Calculated properties

With DFT-r2SCAN, we obtain for Ni$_2$PtGa$_3$ (P-3m1) (treated as non-magnetic) an atomic volume of 13.0 Å3/atom. With r2SCAN+rVV10, we obtain for NaLiSn$_2$N$_2$ (Pmc2$_1$) an atomic volume of 16.4 Å3/atom. Calculations on ZrPtGe (F-43m) with DFT-r2SCAN yield an atomic volume of 19.6 Å3/atom. Measurements on ZrPtGe (Pnma) find a volume of 16.91 Å³/atom (295 K, diffraction). Calculations on NaSiB3 (R-3m) with DFT-r2SCAN yield a shear elastic modulus of 74 GPa and a tensile modulus of 182 GPa. Calculations on the (11-2) surface of SrLa3Cr2Ru2O12 (P1) with DFT-r2SCAN yield a surface formation energy of 1.41 J m⁻². With DFT-r2SCAN, we obtain for Pd$_7$B$_4$ (P2$_1$/c) a formation energy of -0.22 eV/atom. Calculations on LiBaSb (P6$_3$/mmc) with r2SCAN+rVV10 yield a formation energy of -1.15 eV/atom. Calculations on the (110) surface of Li3Ag2AuGa4Al2O12 (Cmcm) with DFT-r2SCAN yield a surface formation energy of 1.43 J m⁻².